First-principles data

[r2SCAN+D3] SbSBr in Pnma: volume = 27 Å³/atom [lab value: volume 26.75 Å³/atom (diffraction)]
[PBE+U] perovskite NiKF3: volume = 14 Å³/atom
[optB88-vdW] lacunar spinel GaV4Se8 in F-43m: volume = 21 Å³/atom [lab value: volume 20.02 Å³/atom (diffraction)]
[vdW-DF2] chiolite (Al3Na5F14): volume = 12 Å³/atom [lab value: volume 11.63 Å³/atom (diffraction)]
[HSE06 hybrid DFT] CrF3 in R-3c: volume = 12 Å³/atom
[DFT-LDA] spinel Cr2ZnS4: volume = 16 Å³/atom [lab value: volume 17.78 Å³/atom (diffraction)]
[rVV10] Ti3O7H2 in C2/m: volume = 12 Å³/atom [lab value: volume 11.31 Å³/atom (300 K, diffraction)]
[RPBE] Rb2In2Te6O16 in P-1: volume = 20 Å³/atom [lab value: volume 17.27 Å³/atom (298 K, diffraction)]
[PET-OMATPES (a learned potential that was trained on r2SCAN), at its own relaxed structure and not DFT's] RhSi in P21/c: volume = 13 Å³/atom [lab value: volume 13.04 Å³/atom (diffraction)]
[r2SCAN0] C15 YIr2 in Fd-3m: volume = 18 Å³/atom [lab value: volume 17.75 Å³/atom (diffraction)]
[r2SCAN meta-GGA] Cu12Sb4S13 in I-43m: volume = 19 Å³/atom [lab value: volume 19.00 Å³/atom (295 K, diffraction)]
[DFT (PBE)] millerite (NiS) in R3m: volume = 14 Å³/atom [lab value: volume 14.02 Å³/atom (diffraction)]